When In5As4Sb (I-4m2) is calculated with HSE12, the calculated band gap is 0.5 eV.
When V5Ag (Cmmm) is calculated with HSE06, the volume is 14 Å³ per atom.
When Zr2AuAg (Pmmm) is calculated with PBEsol, the lowest optical phonon at the zone centre (negative if imaginary) is 86.74 cm⁻¹, the electron-phonon coupling constant λ is 0.732 and the electrons' mean free path at 300 K is 3.655 nm.
When 1T-PdSe2 is calculated with vdW-DF2, the lowest optical phonon at the zone centre (negative if imaginary) is 108.3 cm⁻¹.
When AgIrS2 (R-3m) is calculated with PBEsol (remark: doubtful), the static permittivity is 13.
When β′-MoO3 (P21/c) (+2% equibiaxial strain in (001)) is calculated with HSE06, the calculated smallest direct gap is 2.361 eV. Experiment gives MoO3 (orthorhombic alpha-MoO3, Pnma) a smallest direct gap of 3.2 eV (nanostructure, diffuse reflectance spectroscopy).
When Zn2ScPd2 (C2/m) is calculated with LDA, the density of states within about 0.2 eV of the Fermi level is 0.412 states/eV per atom.
When MgRhCuZn (Pmmm) is calculated with MACE-MPA-0 (machine-learned potential), the lowest optical phonon at the zone centre (negative if imaginary) is 121.2 cm⁻¹.
We ran PBEsol on galena (PbS) and found that its calculated smallest direct gap is 0.193 eV. When it is measured, the smallest direct gap is 0.41 eV (rocksalt, 300 K, direct).
We ran r²SCAN on Sn4GeSi3 (R3m) (shear strain of +2.25% between the [1-100] and [0001] directions) and found that its energy relative to the unstrained cell is 1.252 meV/atom and its shear stress is 0.663 GPa.
When Al2NP (P3m1) (7.5 GPa) is calculated with HSE06, the volume is 14 Å³ per atom.
When Ta2Se (P4/nmm) (uniaxial strain ∥ [100]: +0.8%) is calculated with rVV10, the density of states within about 0.2 eV of the Fermi level is 0.697 states/eV per atom, the energy relative to the unstrained cell is 0.592 meV/atom and the uniaxial stress, positive in tension is 1.272 GPa.
We ran GFN1-xTB (tight binding) on TiSi3C4 (R3m) (16 GPa) and found that its calculated band gap is 0.7 eV.
We ran AM05 on Nb3Ru (Fm-3m) (10 GPa) and found that its volume is 16 Å³ per atom.
We ran PBEsol on PtPdAl2 (Fm-3m) and found that its bulk modulus is 188 GPa.
We ran PBEsol on SrCd2P2 (P-3m1) (constrained to the CaCd2P2 lattice) (remark: doubtful) and found that its static permittivity is 19.